{"compound": "Mg3Zn3S5Se", "space_group": "Cm", "system": "(010) surface, 17.7 Å film", "method": "DFT-HSE06", "mean distance to the nearest neighbour [Å]": 2.359, "distance between the film's outermost nuclei [Å]": 16.12, "shortest distance between two atoms [Å]": 2.252}
{"compound": "ZrPt6Al", "space_group": "P4/mmm", "system": "neutral Zr_Pt center (next to 4 Al and 8 Pt), 32-atom supercell", "method": "DFT-r2SCAN", "density of states within about 0.4 eV of the Fermi level [states/eV per atom]": 0.331}
{"compound": "ZnS2C2O6F6", "space_group": "R-3", "system": "atomically thin sheet, 2-layer stack", "method": "r2SCAN+rVV10", "ionization potential [eV]": 8.17}
{"compound": "Y3AsTe2", "space_group": "P-3m1", "system": "La_Y center (next to 3 As and 3 Te), 1 of 12 replaced", "method": "DFT-r2SCAN", "density of states within about 0.4 eV of the Fermi level [states/eV per atom]": 0.480}
{"compound": "Zn3In2Ge3N8", "space_group": "Pm", "system": "neutral Vac_N center (site 6 of 8), 32-atom supercell", "method": "DFT-r2SCAN", "computed gap between filled and empty levels [eV]": 0.000}
{"compound": "TlGaF6", "space_group": "R-3", "system": "neutral Vac_Tl center, 32-atom supercell", "method": "DFT (LDA)", "net spin moment of the cell [μB]": 3, "largest spin moment on one atom [μB]": 0.377}
{"compound": "SrCa2Au3", "space_group": "P4/mmm", "system": "(101)-oriented surface, d_slab = 13.8 Å", "method": "DFT-r2SCAN", "mean distance to the nearest neighbour [Å]": 3.055, "distance between the film's outermost nuclei [Å]": 12.52, "shortest distance between two atoms [Å]": 2.976}
{"compound": "Ge2TeSe4S2", "space_group": "Cm", "method": "rev-vdW-DF2", "density of states within about 0.4 eV of the Fermi level [states/eV per atom]": 0.230, "energy of mixing from Ge2TeSe6 and Ge2TeS6 in the C2/m structure [meV/atom]": 14.16}
{"compound": "corundum-type Ga2O3", "system": "Fe_Ga center, 1 of 16 replaced", "measured": "undoped Ga2O3 (α, corundum, R-3c): band gap = 5.1 eV", "method": "r2SCAN+rVV10", "computed widest gap near the Fermi level [eV]": 2.123, "computed gap between filled and empty levels [eV]": 2.123}
{"compound": "Nb5GaSn2", "space_group": "C2/c", "system": "(010) surface, 10.6 Å film", "measured": "bulk Nb5GaSn2 (I4/mcm): band gap = 0 eV (a metal, no gap)", "method": "DFT-HSE06", "computed band gap [eV]": 0.00}
{"compound": "Ac2SH4", "space_group": "R-3m", "method": "DFT-HSE06", "computed widest gap near the Fermi level [eV]": 3.441, "computed gap between filled and empty levels [eV]": 3.441}
{"compound": "BiSb2Te4", "space_group": "R-3m", "system": "atomically thin sheet, 1-layer", "method": "HSE06+D3(BJ)", "computed band gap [eV]": 0.00}
{"compound": "Ti2Nb2C3N", "space_group": "R-3m", "system": "(11-20) surface, 7.7 Å film", "method": "HISS", "computed band gap [eV]": 0.00}
{"compound": "CuGeNO", "space_group": "Pmc2_1", "system": "(010)-oriented surface, d_slab = 13.5 Å", "method": "PBEsol+D3(BJ)", "remark": "doubtful: it includes the strain energy of another functional's geometry", "surface energy [J/m²]": 1.52}
{"compound": "Ti4AlC2S", "space_group": "P-6m2", "system": "(11-20)-oriented surface, d_slab = 7.8 Å", "method": "GAM", "remark": "doubtful: it includes the strain energy of another functional's geometry", "surface energy [J/m²]": 2.26}
{"compound": "GaS", "space_group": "R-3m", "system": "Co_Ga center, 1 of 14 replaced", "method": "DFT (LDA)", "net spin moment of the cell [μB]": 2, "largest spin moment on one atom [μB]": 1.667}
{"compound": "TaMo3W2Al2", "space_group": "I4mm", "method": "DFT-HSE06", "longitudinal speed of sound in a polycrystal [km/s]": 5.588, "transverse speed of sound in a polycrystal [km/s]": 2.866, "elastic Debye temperature [K]": 381.8}
{"compound": "Sb3Te2Se2", "space_group": "C2/m", "method": "optB86b-vdW", "remark": "doubtful: it includes the strain energy of another functional's geometry", "energy of formation [eV per atom]": -0.13}
{"compound": "RhNi", "space_group": "I4_1/amd", "method": "DFT-PBEsol", "lattice constant a [Å]": 3.603, "lattice constant c [Å]": 7.392, "density [g/cm³]": 11.19, "mean distance to the nearest neighbour [Å]": 2.547, "shortest distance between two atoms [Å]": 2.547}
{"compound": "W2SSe2Te", "space_group": "P3m1", "system": "neutral Vac_Se center (site 1 of 2), 24-atom supercell, referenced to the pure elements", "method": "r2SCAN+D3(BJ)", "defect formation energy [eV]": 3.20}
{"compound": "TaSn2S2Se4", "space_group": "P3m1", "method": "rVV10", "density of states within about 0.4 eV of the Fermi level [states/eV per atom]": 0.310}
{"compound": "lacunar spinel V4GaSe8", "space_group": "F-43m", "system": "(001)-oriented surface, d_slab = 15.1 Å", "method": "r2SCAN+D3(BJ)", "remark": "doubtful: it includes the strain energy of another functional's geometry", "surface energy [J/m²]": 0.51}
{"compound": "VGa3", "space_group": "I4/mmm", "system": "(100)-oriented surface, d_slab = 7.4 Å", "method": "DFT-PBEsol", "work function [eV]": 4.56}
{"compound": "Cu2SnS2Se", "space_group": "Cmc2_1", "system": "(110)-oriented surface, d_slab = 11.6 Å", "method": "HLE17", "ionization potential [eV]": 6.31}
{"compound": "WMoVSe6", "system": "neutral Mo-on-Se antisite (next to 2 Mo and 1 W) in a sheet, 27-atom cell", "method": "BEEF-vdW", "net spin moment of the cell [μB]": 1, "largest spin moment on one atom [μB]": 0.592}
{"compound": "Mg2NiAg", "space_group": "P4/mmm", "system": "(110)-oriented surface, d_slab = 19.5 Å", "method": "DFT-r2SCAN", "mean distance to the nearest neighbour [Å]": 2.660, "distance between the film's outermost nuclei [Å]": 17.64, "shortest distance between two atoms [Å]": 2.471}
{"compound": "PaCl4", "space_group": "I4_1/amd", "system": "(001)-oriented surface, d_slab = 9.4 Å", "method": "DFT-r2SCAN", "ionization potential [eV]": 4.97}
{"compound": "MgCd3STe3", "space_group": "R3m", "system": "(11-20) surface, 4.5 Å film", "method": "DFT-PBEsol", "electron affinity [eV]": 3.45}
{"compound": "Mn2Fe", "space_group": "C2/c", "method": "DFT-r2SCAN", "remark": "doubtful: a missing or small moment may come from starting with too little spin, or none", "energy of formation [eV per atom]": 0.53}
{"compound": "ordered Hf0.75Zr0.25N", "space_group": "P-6m2", "system": "neutral Vac_Hf center (site 2 of 2), 32-atom supercell, referenced to the pure elements", "method": "DFT (LDA)", "remark": "doubtful: it includes the strain energy of another functional's geometry", "defect formation energy [eV]": 4.73}
{"compound": "NbPtGe", "space_group": "Pnma", "system": "(001)-oriented surface, d_slab = 7.5 Å", "method": "DFT-HSE06", "density of states within about 0.2 eV of the Fermi level [states/eV per atom]": 0.387}
{"compound": "AgAl6", "space_group": "I4/mmm", "system": "(101)-oriented surface, d_slab = 8.6 Å", "method": "TASK", "work function [eV]": 3.69}